DFT results

hexagonal V4N2PAs (P-6m2, no. 187) was studied in MACE-MPA-0 (machine-learned potential), where its G_Hill equals 92.17 GPa, its Young's modulus (Voigt–Reuss–Hill average) equals 235.8 GPa, its C11 equals 268.8 GPa, its C12 equals 95.72 GPa, its C13 equals 149.8 GPa and its C33 equals 292.8 GPa.

CrB-type AlHf (Cmcm, no. 63) was studied in r2SCAN, where its electronic density of states near the Fermi level (within about 0.2 eV) equals 0.514 states/eV per atom, its average Fermi velocity equals 5.244 10⁵ m/s, its direction-averaged Drude plasma frequency equals 4.744 eV and its product of resistivity and electron mean free path, averaged over directions equals 13.06 10⁻¹⁶ Ω m².

Within MACE-MPA-0 (machine-learned potential), orthorhombic Ga4Pt2ZrHf (Amm2, no. 38) is found to have a speed of sound (shear waves, polycrystal) of 2.205 km/s and a θD from elastic constants of 286.8 K.

When unstrained YAl2 (Fd-3m) is measured, the band gap is 0 eV (a metal, no gap). hexagonal yttrium dialuminide (P6/mmm, no. 191) (+1% biaxial strain in the (0001) plane) was studied in HSE06, where its calculated Eg equals 0.0 eV.

Within rev-vdW-DF2, tetragonal Sc2O2BrI (P4mm, no. 99) is found to have a K0 of 41 GPa.

H2As2ZrO6 (P-3m1) was studied in r2SCAN, where its hole effective mass (harmonic mean over directions) equals 2.062 m_e.

tetragonal Au2PdNiSb8 (I4/mmm, no. 139) was studied in PBEsol (remark: without LO-TO splitting), where its ω_max(Γ) equals 148 cm-1.

trigonal Ga2V3HfC2 (P3m1, no. 156) was studied in HSE06, where its volume per atom equals 13 Å³/atom.

orthorhombic copper(I) dicyanamide (Cmcm, no. 63) was studied in r2SCAN+D3(BJ), where its volume per atom equals 13 Å³/atom.

BeGaAlSe4 (I-4) (+1.6% biaxial strain in the (001) plane, other dimensions held) was studied in HSE06, where its average nearest-neighbor distance equals 2.307 angstrom, its shortest Al–neighbor distance in the first coordination shell equals 2.421 angstrom and its longest Al bond length in the first coordination shell equals 2.421 angstrom.

monoclinic Al4SiGe3P4 (Cm, no. 8) (+2% biaxial strain in the (001) plane) was studied in DD-r2SCANH, where its calculated direct gap Eg,dir equals 1.192 eV.

Within MACE-MPA-0 (machine-learned potential), orthorhombic KLaPbSeTe2 (Cmcm, no. 63) is found to have a heat of formation of -1.1 eV per atom.